Calculations on Zr2SnPtSe8 (#156) (+3% biaxial strain in the (0001) plane) with BEEF-vdW yield a volume of 28 Å³ per atom. Calculations on β-Ga2O3 (#12) (+1% uniaxial strain along [010]) with DFT-PBEsol yield a volume of 11 Å³ per atom. In the lab, unstrained Ga2O3 (C2/m) shows a volume of 10.44 Å³/atom (273 K, diffraction). With DFT-r2SCAN, we obtain for Mg2HgGe (Fm-3m) (remark: without LO-TO splitting) a highest zone-center phonon of 198 cm⁻¹. Calculations on hexagonal Ga2S3 with DFT-PBEsol yield a static dielectric constant of 10. In experiments on Ga2S3 (γ, F-43m), the static permittivity is 7.5 (298 K, infrared reflectivity).